DFT results

formula  symmetry  case  method  remark  result  experiment
silica  Cc, monoclinic  -  Tersoff (force field)  -  volume 15.8 Å³ per atom  volume 14.65 Å³/atom (diffraction)
BaMnSb2  I4/mmm  +0.5% biaxial strain in the (001) plane  hybrid DFT (HSE06)  -  magnetic moment 0.00 μB per atom  -
LuBiAl2O6  P4/mmm, tetragonal  with the lattice vectors of LaBiAl2O6  DFT (r2SCAN)  -  electron effective mass 0.43 electron masses  -
Y2AlBN4  Cm  at 2.5 GPa  DFT (r2SCAN)  -  volume 12.9 Å³ per atom  -
Sc2InAlN4  P2/m, monoclinic  uniaxial strain ∥ [001]: +2.25%, transverse dimensions constant  MACE-MPA-0 (machine-learned potential)  -  energy relative to the unstrained cell 6.879 meV/atom; uniaxial stress, positive in tension 8.688 GPa  -
SnSi3Ge4  Cm  -  DFT (LDA)  -  volume 22.1 Å³ per atom  -
cesium silver bismuth bromide  P4/mmm, tetragonal  +3% [100] uniaxial strain  PET-OMAD-S (machine-learned potential)  -  volume 36.8 Å³ per atom  -
PtTi  Pm-3m, cubic  with the lattice vectors of NiTi  DFT (PBE)  -  computed band gap 0.00 eV  -
Mn3AsF12  Im-3m  -  PBE+U  -  largest spin moment on one atom 4.460 μB  -
C3Si2  R3m, rhombohedral  -  DFT (PBEsol)  -  volume 9.7 Å³ per atom  -
ZnPbSSe  R3m, rhombohedral  -  PBE0  -  computed smallest direct gap 1.828 eV  -
RhPtPb4  Cmme, orthorhombic  +2% [100] uniaxial strain  DFT (r2SCAN)  doubtful  density of states within about 0.4 eV of the Fermi level 0.486 states/eV per atom  -